First-principles data

Formula	Space group	Case	Theory	Average volume per atom [Å^3/atom]	lab value
LiGaVS₄	Imma, no. 74	ε_biax = +2% in the (100) plane	GGA-PBEsol	18.3	-
Ga5InAs6	Pmm2	-	GFN1-xTB (tight binding)	24.2	-
ScTaNO	P6̄m2, no. 187	-	MACE-MPA-0 (machine-learned potential)	10.8	-
In3AlP4	P3m1	-	GFN1-xTB (tight binding)	25.2	-
HfTiO4	I41/amd	-	PET-OMat-S (machine-learned potential)	12.3	-
Ti₅NbN₆	P3̄m1, no. 164	+2.25% [11̄00] uniaxial strain	SevenNet-0 (machine-learned potential)	9.9	-
GaAlB2N4	P3m1	at 4 GPa	revPBE+D3(BJ)	9.2	-
CdSn2O5	Cmcm	-1.5% biaxial strain in the (001) plane	PET-OMat-S (machine-learned potential)	14.5	-
ZrMoC2	R-3m	at 9 GPa	CHGNet 0.3.0 (machine-learned potential)	11.3	-
B1 ScAs	-	-	r²SCAN	20.6	volume 20.39 Å³/atom (diffraction)
Sr3ZrTiO7	I4mm	-	MACE-MPA-0 (machine-learned potential)	14.4	-
HfMoO₅	Amm2, no. 38	-	GGA-PBE	14.4	-
LiCu₄PAs₂	P4/mmm, no. 123	at 12 gigapascals	GGA-PBEsol	15.7	-
Cs₂PtC₂	P3̄m1, no. 164	-	PET-OMAD-S (machine-learned potential)	28.0	volume 28.71 Å³/atom (diffraction)
wurtzite InN	P63mc	-	PBE+D3	15.7	volume 15.39 Å³/atom (diffraction)
ordered Hf₀.₅Zr₀.₅SSe	Cm, no. 8	+0.75% [001] uniaxial strain	PET-MAD-S 1.6+D3(BJ) (machine-learned potential)	24.0	-